[DFT-HSE06] CaRhGa [P4/nmm, No. 129]: density of states within about 0.2 eV of the Fermi energy = 0.193 states/eV per atom, Hill-averaged shear modulus GH = 37.80 GPa, Young's modulus (Voigt–Reuss–Hill average) = 92.51 GPa, elastic modulus C11 = 131.4 GPa, elastic modulus C12 = 47.97 GPa, elastic modulus C13 = 26.52 GPa
[DFT-PBEsol] V4Ga2CN [P-3m1, No. 164] (remark: doubtful: the average over energy may be far from the value at the Fermi level itself, and can even change the other way): density of states within about 0.2 eV of the Fermi energy = 0.625 states/eV per atom
[BLYP] Ba3GeO5 [P-43m, No. 215]: bulk elastic modulus = 65 GPa
[DFT-r2SCAN] Sc2SnAs [R-3m] (remark: doubtful): intraband plasma energy for polarisation parallel to the basal plane = 4.129 eV, ħω_p,c = 2.205 eV, ρλ along the c-axis = 46.35 10⁻¹⁶ Ω m²
[DFT-HSE06] KGeH3 [R3m]: E_f = -0.10 eV/atom
[DFT-HSE06] La2S3 [P-3m1, No. 164]: calculated minimum direct energy gap = 3.185 eV [measured: La2S3 (γ, Th3P4-defect structure, I-43d): optical gap = 2.9 eV]
[r2SCAN-L] ordered Mg0.25Hg0.25Zn0.5Te [R3m, No. 160]: calculated minimum direct energy gap = 0.772 eV
[PET-OMAD-S (machine-learned potential)] HfN [P63/mmc]: mean atomic volume = 11.3 Å³ per atom [measured: HfN (Fm-3m): volume = 11.53 Å³/atom (diffraction)]